{"formula": "C2 K1 N4 Ti1", "sg": "R-3m", "xc": "r2SCAN", "bulk modulus K [GPa]": 77}
{"formula": "P4 S10", "sg": "R3", "xc": "r2SCAN+rVV10", "bulk modulus K [GPa]": 6}
{"formula": "As4 Cd1 Ga2 Sn1", "sg": "I-42m", "xc": "r2SCAN+rVV10", "bulk modulus K [GPa]": 65}
{"formula": "Co8 Ni12 P6 Sc3", "sg": "Fm-3m", "xc": "r2SCAN", "bulk modulus K [GPa]": 207}
{"formula": "Fe2 O3", "sg": "C2/m", "xc": "r2SCAN+U", "bulk modulus K [GPa]": 173, "expt.": "Fe2 O3 (hematite, R-3c): bulk modulus 225 GPa (isothermal)"}
{"formula": "Br8 Gd4 H3 K1", "sg": "P2_1/m", "xc": "r2SCAN", "bulk modulus K [GPa]": 20}
{"formula": "Mg1 Se4 Zn3", "sg": "I-42m", "xc": "r2SCAN", "bulk modulus K [GPa]": 61}
{"formula": "Fe16 Sc6 Si7", "sg": "I4/mmm", "xc": "r2SCAN", "bulk modulus K [GPa]": 127}
{"formula": "As1 Sc1 Te1", "sg": "Pnma", "xc": "r2SCAN+rVV10", "bulk modulus K [GPa]": 77}
{"formula": "Fe1 Mo1 O3", "sg": "P6_3/mmc", "xc": "r2SCAN+U", "bulk modulus K [GPa]": 200}
{"formula": "As1 Li1 Mo1 S1", "sg": "P6_3mc", "xc": "r2SCAN+rVV10", "bulk modulus K [GPa]": 85}
{"formula": "Ca2 Fe2 O7", "sg": "Fd-3m", "xc": "r2SCAN", "bulk modulus K [GPa]": 164}
{"formula": "Ga6 Mn1 N6 V11", "sg": "P31m", "xc": "r2SCAN", "bulk modulus K [GPa]": 155}
{"formula": "Ir1 O6 Rb2 Th1", "sg": "P6_3mc", "xc": "r2SCAN", "bulk modulus K [GPa]": 78}
{"formula": "wurtzite MnN", "xc": "r2SCAN", "bulk modulus K [GPa]": 146, "expt.": "MnN (I4/mmm): bulk modulus 173 GPa (powder, X-ray diffraction in a diamond anvil cell)"}
{"formula": "Al4(P2S6)3", "sg": "C2", "xc": "r2SCAN+rVV10", "bulk modulus K [GPa]": 33}
{"formula": "V6SbP", "sg": "Pmna", "xc": "r2SCAN", "bulk modulus K [GPa]": 202}
{"formula": "Al2 Li3 Mn1 Nb1 O7", "sg": "R3m", "xc": "r2SCAN+U", "bulk modulus K [GPa]": 150}
{"formula": "B1 Co1 Mn1", "sg": "Pnma", "xc": "PBEsol", "bulk modulus K [GPa]": 258}
{"formula": "Ge2 Mg5 P10 Sn3", "sg": "Pna2_1", "xc": "r2SCAN", "bulk modulus K [GPa]": 65}
{"formula": "Cu2 Ge1 O4", "sg": "P4_2/mcm", "xc": "r2SCAN+U", "bulk modulus K [GPa]": 108}
{"formula": "Al3 Nb15 Sn2", "sg": "R-3", "xc": "r2SCAN", "bulk modulus K [GPa]": 166}
{"formula": "Rh3 V5", "sg": "P-4m2", "xc": "r2SCAN", "bulk modulus K [GPa]": 234}
{"formula": "LiFe4N4", "sg": "P21/m", "xc": "r2SCAN", "bulk modulus K [GPa]": 118}
{"formula": "O16 P4 V5 Zn1", "sg": "C2/m", "xc": "r2SCAN+U", "bulk modulus K [GPa]": 152}
{"formula": "Co2 Pd3", "sg": "I4/mmm", "xc": "r2SCAN", "bulk modulus K [GPa]": 183}
{"formula": "Pa2W3Si4", "sg": "P21/c", "xc": "r2SCAN", "bulk modulus K [GPa]": 196}
{"formula": "Al1 Cu8 Mn4 Ni3", "sg": "P4/mmm", "xc": "r2SCAN", "bulk modulus K [GPa]": 146}
{"formula": "Fe8 Nb3 Zr1", "sg": "P-4m2", "xc": "PBEsol", "bulk modulus K [GPa]": 215}
{"formula": "Cr1 Fe2 Mn1 Mo4 Pt8", "sg": "P4/mmm", "xc": "r2SCAN", "bulk modulus K [GPa]": 232}
{"formula": "Cr1 Nb8 S8 Ta7", "sg": "P4mm", "xc": "r2SCAN+rVV10", "bulk modulus K [GPa]": 108}
{"formula": "Bi2 F10 K2 Tl1", "sg": "P4/m", "xc": "r2SCAN", "bulk modulus K [GPa]": 60}